We ran HSE06 on a (100)-oriented SrLa$_{7}$ surface in Immm (7.4 Å thick layer) (remark: doubtful: it includes the strain energy of another functional's geometry) and found that its γ$_{surf}$ is 0.72 J/m2.
We ran PBEsol on PdSn4 in Ccce and found that its formation enthalpy is -0.30 eV/atom. Experiment gives it a formation enthalpy of -135 kJ/mol.
When Au4Ag3Al in P4/mmm is calculated with PBEsol, the bulk modulus K is 141 GPa.
When yttrium-site gold (site 4 of 4) in Ba$_{3}$Y$_{4}$O$_{9}$ in R3 (with 6.25% gold) is calculated with r2SCAN, the M$_{tot}$ per cell is 2 μB and the maximum atom-resolved spin moment is 0.865 μB.
We ran r2SCAN on HfTiRh6In4 in Amm2 and found that its atomic volume is 16.3 Å^3/atom.
When Pd3Au2Al in Cmmm is calculated with vdW-DF3-opt1, the formation enthalpy is -0.46 eV/atom.
When palladium-site silver (site 2 of 3) in Sr$_{2}$Pd$_{4}$CuGe$_{3}$ in C222 (1/12 substitution) is calculated with PET-OMat-S (machine-learned potential), the energy of substitution is 1.11 eV.
We ran PET-OMAD-S (machine-learned potential) on a (110)-oriented Ru$_{4}$RhPt$_{3}$ surface in P4mm (9.5 Å thick layer) and found that its γ$_{surf}$ is 2.76 J/m2.
When a neutral Sc vacancy (13-fold site) in Sc3Rh2Ag in P4/mmm (24-atom cell) is calculated with r2SCAN, the avg. 1NN radial relaxation around the defect (+ outward, − inward) is -0.046 angstrom and the displacement d$_{max}$ of the most displaced host atom is 0.177 angstrom.
When L21 TaCo$_{2}$Al is calculated with rMS-RPBEl, the density of electronic states g(E) within roughly 0.4 eV on either side of the Fermi level is 0.222 states/eV per atom and the maximum atom-resolved spin moment is 1.101 μB. When TaCo2Al (Fm-3m) is measured, the ordered moment is 0.75 μB (for Co).
When CaMnF$_{6}$ in Fm-3m is calculated with PET-OMat-S (machine-learned potential), the longitudinal wave velocity of the polycrystalline aggregate is 6.141 km/s, the aggregate shear-wave velocity V$_{S}$ is 3.238 km/s and the θ$_{D}$ from the mean sound velocity is 417.0 K.
When M'-YTaO4 in P2/c is calculated with MS0, the calculated largest gap near E$_{F}$ is 4.502 eV and the calculated energy separation between the highest filled and lowest empty states is 4.502 eV. Experimentally, it has an optical gap of 5.1 eV (at an unstated temperature, from absorption and luminescence, on a powder).
We ran HSEsol on a (11-20)-oriented HgZn$_{2}$S$_{3}$ surface in R3m (7.8 Å thick layer) and found that its calculated E$_{g}$^dir is 2.676 eV.
We ran GAM on a neutral niobium vacancy defect (site 4 of 5) in Nb$_{11}$W in Immm (cell size N$_{atoms}$ = 36) and found that its density of electronic states g(E) within roughly 0.4 eV on either side of the Fermi level is 1.302 states/eV per atom.
When iron-site ruthenium in ZrTiFe$_{2}$Ir$_{2}$Al$_{2}$ in P-4m2 (1/8 substitution) is calculated with DSH, the calculated largest gap near E$_{F}$ is 1.600 eV and the calculated energy separation between the highest filled and lowest empty states is 1.600 eV.
When copper-site palladium (next to 4 Ag and 8 Al) in AgCu$_{3}$Al$_{12}$ in Fmmm (1/6 substitution) is calculated with PET-OMAD-S (machine-learned potential), the energy of substitution is -1.40 eV.